r2SCAN meta-GGA run on Al3GaIn3N7 (space group #8) finished: volume = 12.6 Å³ per atom
HSE06 hybrid DFT run on In3Ga2P5 (space group I-4m2) finished: volume = 23.5 Å³ per atom
DFT (PBEsol) run on Nb4VMn5 (space group P4/mmm) finished: volume = 13.4 Å³ per atom
HSE06 hybrid DFT run on Al4Ba2Ga3Si (space group #115) finished: volume = 22.5 Å³ per atom
r2SCAN meta-GGA run on orthorhombic Cu2GeSe3 (space group #44) finished: volume = 21.6 Å³ per atom [experiment: Cu2GeSe3 (Cc): volume 21.48 Å³/atom (293 K, diffraction)]
r2SCAN meta-GGA run on As2Ba5P (space group #40) finished: volume = 37.2 Å³ per atom
r2SCAN meta-GGA run on AuIn2SnBi (space group P3m1) finished: volume = 27.3 Å³ per atom
HSE06 hybrid DFT run on Pb3S2Te (space group C2/m) finished: volume = 29.3 Å³ per atom
DFT (PBEsol) run on CrFrSe2 (space group #160) finished: volume = 25.9 Å³ per atom
HISS run on NpRh3 (space group #166) (remark: doubtful) finished: volume = 16.3 Å³ per atom [experiment: NpRh3 (Pm-3m): volume 16.41 Å³/atom (diffraction)]
DFT (PBEsol) run on Cu2LuO4 (space group #88) finished: volume = 10.4 Å³ per atom
r2SCAN meta-GGA run on Co2Cu5Pt2 (space group #44) finished: volume = 12.4 Å³ per atom
HSE06 hybrid DFT run on As4CdGaInSi (space group #82) finished: volume = 24.7 Å³ per atom
SevenNet-l3i5 (machine-learned potential) run on Fe5MnNi4 (space group #99) finished: volume = 11.6 Å³ per atom
HSE06 hybrid DFT run on Cl2HNa3 (space group #164) finished: volume = 20.1 Å³ per atom
r2SCAN meta-GGA run on In2O4Pb (space group #227) finished: volume = 15.3 Å³ per atom
r2SCAN meta-GGA run on Au2CuSc3Zn3 (space group #189) finished: volume = 17.4 Å³ per atom
r2SCAN meta-GGA run on CaLa5Mg4 (space group #123) finished: volume = 33.4 Å³ per atom
r2SCAN meta-GGA run on Al4Ca2CuPt (space group #6) finished: volume = 19.5 Å³ per atom
r2SCAN meta-GGA run on Au3InPd (space group #63) finished: volume = 17.5 Å³ per atom
SevenNet-0 (machine-learned potential) run on Al4C4Ta7Zr (space group #8) finished: volume = 14.9 Å³ per atom
HSE06 hybrid DFT run on LiCu2TaS4 (space group P-42m) finished: volume = 23.5 Å³ per atom
HSE06 hybrid DFT run on Ag2GeTe3 (space group #9) finished: volume = 31.5 Å³ per atom
SevenNet-0 (machine-learned potential) run on Ir2Se5TeV (space group #8) finished: volume = 20.8 Å³ per atom